First-principles data

We ran r2SCAN on AlF3 (No. 129) and found that its volume per atom is 11.7 Å3/atom. As measured, it has a volume of 11.63 Å³/atom (diffraction).
When Sn5AlYCa2Sr3O18 (No. 11) is calculated with HSE06, the ΔHf is -2.39 eV/atom.
When PHF4 (No. 63) is calculated with the Bethe-Salpeter equation for an X-ray absorption spectrum (on r2SCAN's bands), the X-ray absorption cross section at the first maximum of the phosphorus K edge from the Bethe–Salpeter equation is 0.58 Mb.
We ran r2SCAN on the (3 3 1) surface of Hg2MgEr (No. 225) and found that its specific surface energy is 1.05 J m⁻².
We ran r2SCAN+rVV10 on In2PdIr (No. 4) and found that its mass per unit volume is 12.63 g/cm3, its formation energy with respect to competing phases is 69 meV atom⁻¹, its crystal binding energy relative to isolated atoms is 4.66 eV/atom and its density of states at the Fermi level is 0.49 per eV per atom.
When AlCuOTe (No. 129) is calculated with r2SCAN+rVV10, for the best-conducting or the mean polarisation (remark: above a zero of ε1 at 1.95 eV that is too damped to count), the energy of the lowest-lying plasmon mode for the most conducting or the mean polarization is 11.94 eV.
When the (3 1 -1) surface of α-CF4 (No. 15) is calculated with r2SCAN+rVV10, the specific surface energy is 0.10 J m⁻².
We ran r2SCAN on Y6Ca2SbSe7 (No. 194) and found that its ΔHf is -1.99 eV/atom.
When Mg4P6N12Te (P63mc) is calculated with r2SCAN, the ΔHf is -0.78 eV/atom.
We ran vdW-DF-cx on Nb2HfTe9 (No. 11) and found that its mass per unit volume is 7.76 g/cm3, its formation energy with respect to competing phases is 38 meV atom⁻¹ and its density of states at the Fermi level is 0.34 per eV per atom.
When Cd3Cs2Te4 (No. 72) is calculated with HSE06, the calculated bandgap is 2.45 eV. Experiment gives it a band gap of 2.45 eV (single crystal, direct, undoped).
We ran r2SCAN on Ta3TiC2N2 (No. 166) and found that its mass per unit volume is 12.57 g/cm3, its formation energy with respect to competing phases is 81 meV atom⁻¹, its crystal binding energy relative to isolated atoms is 7.76 eV/atom and its density of states at the Fermi level is 0.35 per eV per atom.
When RuSc2Si (No. 225) (spin-orbit: if heavy) is calculated with phonons alone in r2SCAN, at 300 K, the r2SCAN electron-phonon resistivity at 300 K, SOC-corrected where applicable is 32.50 micro-ohm cm and the conduction-electron mean free path at 300 K calculated with r2SCAN plus any correction for spin-orbit interaction is 5.0 nm.
When NbMoCH (No. 123) is calculated with r2SCAN, the net magnetization is 0.00 μB per atom.
When Al4Ti3SnTa2Nb2O24 (Pm) is calculated with r2SCAN, the mass per unit volume is 5.74 g/cm3 and the formation energy with respect to competing phases is 35 meV atom⁻¹.
We ran HSE06 on α-PbO2 and found that its ΔHf is -0.74 eV/atom. Measurements on it find a formation enthalpy of -265.95 kJ/mol, or -0.9188 eV/atom (α (columbite type)).
We ran r2SCAN on Ag3NdAs (No. 11) (no spin) and found that its mass per unit volume is 8.54 g/cm3 and its density of states at the Fermi level is 0.299 per eV per atom.
We ran r2SCAN on Ga6AgY (No. 123) and found that its volume per atom is 19.1 Å3/atom.
We ran r2SCAN on Ac2Ge2O7 (P212121) and found that its compression modulus is 83 GPa.
We ran r2SCAN+DMFT at 600 K with no U on the anions, paramagnetic on Ti2Sr3O6 (No. 44) (double counting: following, bands: r2scan, kelvin: 600, wavelength: 633) and found that its lowest plasmon energy ħω_p from DMFT (highest-conductivity or averaged polarization) is 2.29 eV.
When HfW2O8 (P-3m1) is calculated with HSE06, the volume per atom is 17.5 Å3/atom.
When FePtO2 (R-3m) is calculated with r2SCANh, the calculated bandgap is 0.00 eV.
When alpha-SnS (temperature: 300, bands: hse06, carriers: holes, doping: 19) is calculated with strained cells' levels (r2SCAN, without spin-orbit coupling), the hole deformation potential Ξh is 4.9 eV.
When ordered Mg0.25Hg0.25Zn0.5Se (No. 121) (temperature: 300, mass of: Hg, mass: 65.4) is calculated with Boltzmann equation in r2SCAN+rVV10, with Hg's mass set to 65.4, the wave-like tunneling fraction of the lattice thermal conductivity at 300 K from the Boltzmann transport equation in r2SCAN with the mass of one element altered is 3.39 %, the four-phonon scattering fraction for heat-carrying modes at 300 K from the Boltzmann transport equation with r2SCAN and an altered atomic mass for one element is 27.8 %, the phonon mean free path at 50% cumulative lattice thermal conductivity at 300 K (BTE, r2SCAN, one element's mass changed) is 52.3 nm, the BTE-calculated LTC along the a axis at 300 K using r2SCAN with one element assigned a different mass is 4.15 W/(m K), the b-direction κph at 300 K from the Peierls–Boltzmann equation at the r²SCAN level, with one element assigned a different atomic mass is 4.15 W/(m K) and the phonon thermal conductivity in the c direction at 300 K from the BTE with r2SCAN force constants and one element assigned a different mass is 3.19 W/(m K).
When VFeF4 (No. 65) is calculated with r2SCAN+U, the compression modulus is 109 GPa.
We ran r2SCAN+rVV10 on BeIn6As4Se4 (P-42m) and found that its modulus of elasticity in shear is 25 GPa and its tensile modulus is 65 GPa.
When In4S3 (P2/m) is calculated with r2SCAN, the mass per unit volume is 4.83 g/cm3, the formation energy with respect to competing phases is 39 meV atom⁻¹ and the crystal binding energy relative to isolated atoms is 3.20 eV/atom.
We ran r2SCAN on SrO3 (No. 41) and found that its κph,a (300 K, r2SCAN BTE) is 2.50 W/(m K), its b-axis lattice thermal conductivity at 300 K from the Boltzmann transport equation with r2SCAN is 2.64 W/(m K), its c-axis phonon thermal conductivity κph at T = 300 K (Boltzmann transport equation, r²SCAN meta-GGA) is 2.20 W/(m K), its MFP below which phonons contribute 50% of κ_lat at 300 K (r²SCAN, BTE) is 9.7 nm, its lattice contribution to the thermal conductivity at 300 K (directional average, single isotope per element, r2SCAN + BTE) is 2.45 W/(m K) and its Γ_4ph/Γ_total of heat-carrying phonons at 300 K (r2SCAN, BTE) is 32.9 %.
When BiInSnGeTe6 (R3) (temperature: 900, bands: hse06, carriers: electrons, doping: 19) is calculated with strained cells' stresses (r2SCAN+rVV10), the longitudinal elastic modulus (AMSET input) is 43 GPa.
We ran r2SCAN on YAc2RhO7 (Cmcm) and found that its calculated bandgap is 0.00 eV.
When LiGe2N3 (No. 36) (temperature: 300) is calculated with Boltzmann equation in PET-MAD, on a structure that the potential relaxed and DFT didn't, the average κL at 300 K (MLIP, BTE) is 50.95 W/(m K), the largest eigenvalue of the κl tensor at 300 K (MLIP + BTE) is 59.70 W/(m K), the smallest eigenvalue of κ_lat (ML potential, phonon BTE, T = 300 K) is 39.93 W/(m K), the ratio of κL along the most conductive direction to that along the least conductive at 300 K (Boltzmann transport, ML interatomic potential) is 1.49, the mean lattice contribution to the thermal conductivity at 300 K with all elements monoisotopic (Boltzmann equation, machine-learnt potential) is 56.51 W/(m K) and the avg. phonon linewidth/frequency (300 K, BTE, ML potential) is 0.45 %.
When Sc3Ni2In3 (P-62m) is calculated with r2SCAN, from the Fermi surface, the directionally averaged Drude plasma energy is 3.97 eV.